ClF in P2₁/c, under an applied pressure of 1.5 GPa by rVV10 → volume per atom 17 Å³/atom
Al₈Rh₃Ni in Pm3̄m by DFT-HSE06 → volume per atom 16 Å³/atom
ordered Ga₀.₅Al₀.₅N in Cm, +2.25% [100] uniaxial strain, lateral dimensions fixed by r2SCAN+D4 → average high-frequency dielectric constant 4.830, n_avg (long-wavelength limit, mean over directions) 2.198; vs lab value: Ga0.5Al0.5N (alloy, P63mc): electronic permittivity 4.4 (film, in the basal plane, infrared ellipsometry)
Ga₂MgSiN₄ in I4̄2m, under an applied pressure of 6 GPa by G0W0+BSE → refractive index at 589 nm including excitonic effects 2.238
Al₂Zn₄Mg in C2/m by DFT-PBEsol → calculated bandgap energy 0.0 eV
Na2AgAsTe4 in I-4 by BEEF-vdW (remark: doubtful) → effective mass of electrons 1.04 m0
MnCdZnO3 in P-3m1, on the lattice of MgCdZnO3 by vdW-DF2 → electronic density of states near the Fermi level (within about 0.4 eV) 0.271 states/eV per atom, electron spin polarization in an energy window around E_F 88.95 %, maximum atom-resolved spin moment 4.376 Bohr magnetons
Sc6AlSn in P4/mmm by DFT-PBEsol → C33 103.7 GPa, C44 50.27 GPa, Poisson's ratio (Hill) 0.259, polycrystalline longitudinal sound velocity 5.487 km s⁻¹, aggregate shear-wave velocity V_S 3.128 km s⁻¹, Debye temperature Θ_D from the average sound velocity 372.7 K